DFT (PBE) run on 1T-VTe2 (P-3m1) (remark: doubtful) finished: volume = 27.3 A^3/atom; vs expt.: VTe2 (C2/m): volume 24.47 Å³/atom (diffraction)
r2SCAN meta-GGA run on SnPb2SiGe4 (Amm2) finished: volume = 28.2 A^3/atom
PBE+D3(BJ) run on hexagonal ReNbS₂Se₂ (P-6m2), -1.5% equibiaxial strain in (0001) finished: volume = 18.6 A^3/atom
GFN1-xTB (tight binding) run on In2GaAlP4 (P1), Cm order with 54% unlike pairs finished: volume = 23.9 A^3/atom
PET-OMAD-S (machine-learned potential) run on tetragonal ordered InP₀.₅As₀.₅ (P-4m2), +3% equibiaxial strain in (001) finished: volume = 27.4 A^3/atom
DFT (PBEsol) run on orthorhombic RuBi₂PbO₆ (Pmm2), under an applied pressure of 4 GPa finished: volume = 14.8 A^3/atom
DFT (PBEsol) run on hexagonal PtSi (P6₃mc) finished: volume = 18.9 A^3/atom; vs expt.: PtSi (Pnma): volume 14.95 Å³/atom (diffraction)
DFT-LDA run on rhombohedral MgSiSb₂ (R3m) finished: volume = 29.9 A^3/atom
DFT (PBE) run on orthorhombic GeBi₂S₂Te₂ (Imm2) finished: volume = 34.0 A^3/atom
DFT (PBEsol) run on tetragonal SnTiBa₂O₆ (P4/mmm), -1.2% equibiaxial strain in (001) finished: volume = 13.1 A^3/atom
PET-MAD-S 1.6 (machine-learned potential) run on monoclinic ordered Sc₀.₇₅In₀.₂₅N (C2/m), -3% equibiaxial strain in (001) finished: volume = 11.2 A^3/atom
PET-OMat-S (machine-learned potential) run on PbRu2SnO6 (P4/mmm), at 8 GPa finished: volume = 12.0 A^3/atom
DFT (PBEsol) run on orthorhombic Sn₂CSiO₈ (Cmmm) finished: volume = 11.0 A^3/atom
MEAM (force field) run on Co3Cu2 (C2/m), -0.8% biaxial strain in the (100) plane finished: volume = 11.5 A^3/atom
SevenNet-0+D3(BJ) (machine-learned potential) run on triclinic ordered Mg₀.₂₅Zn₀.₇₅O (P1), Cm atomic arrangement with 42% mixed pairs finished: volume = 12.1 A^3/atom
PET-MAD-S 1.6 (machine-learned potential) run on orthorhombic ordered SrZr₀.₅Ti₀.₅O₃ (Pmm2), under an applied pressure of 6 GPa finished: volume = 12.8 A^3/atom
PET-OMat-S+D3(BJ) (machine-learned potential) run on NaInSe2 (R-3m), -1.2% uniaxial strain along [1-100] finished: volume = 23.5 A^3/atom; vs expt.: unstrained NaInSe2 (R-3m): volume 23.79 Å³/atom (diffraction)
PET-OMat-S (machine-learned potential) run on 3C-SiC, +3% equibiaxial strain in (110) finished: volume = 11.0 A^3/atom; vs expt.: unstrained SiC (F-43m): volume 10.35 Å³/atom (diffraction)
optB88-vdW run on chalcopyrite ZnGeP₂ (I-42d) finished: volume = 20.8 A^3/atom; vs expt.: volume 20.05 Å³/atom (diffraction)
r2SCAN meta-GGA run on tetragonal ScCsTl₂F₆ (I4/m) finished: volume = 20.2 A^3/atom
AM05 run on monoclinic Ba₈NBi₄F (C2/m) finished: volume = 37.8 A^3/atom
DFT (PBEsol) run on tetragonal InAu₂ (I4/mmm) finished: volume = 18.7 A^3/atom
PET-OMat-S (machine-learned potential) run on CaCd2 (I4/mmm) (remark: doubtful: it relaxed to a cell whose proportions differ from the given one's by over 8%) finished: volume = 26.7 A^3/atom
DFT (PBE) run on trigonal Fe₈NbHf₃ (P3m1), +0.8% uniaxial deformation along [0001] finished: volume = 13.9 A^3/atom
PBE+D3(BJ) run on WSnS4 (P-6m2) finished: volume = 19.5 A^3/atom
EAM (force field) run on orthorhombic Al₅Cu (Pmmn), under an applied pressure of 3 GPa finished: volume = 14.4 A^3/atom
DFT (PBEsol) run on purple gold (Al₂Au) finished: volume = 18.1 A^3/atom; vs expt.: volume 18.00 Å³/atom (diffraction)
optB88-vdW run on trigonal ordered CdS₀.₅Te₀.₅ (P3m1) finished: volume = 31.4 A^3/atom
DFT-LDA run on tetragonal SnMgO₂ (P4mm) finished: volume = 16.6 A^3/atom
DFT (PBEsol) run on rhombohedral ordered In₀.₅Al₁.₅O₃ (R32), +1% equibiaxial strain in (0001) finished: volume = 9.6 A^3/atom
DFT (PBE) run on cubic BiAuCu₂ (F-43m) finished: volume = 18.5 A^3/atom
PBE+D3(BJ) run on monoclinic ordered MoS₁.₇₅Se₀.₂₅ (Cm), -0.8% equibiaxial strain in (100) finished: volume = 17.3 A^3/atom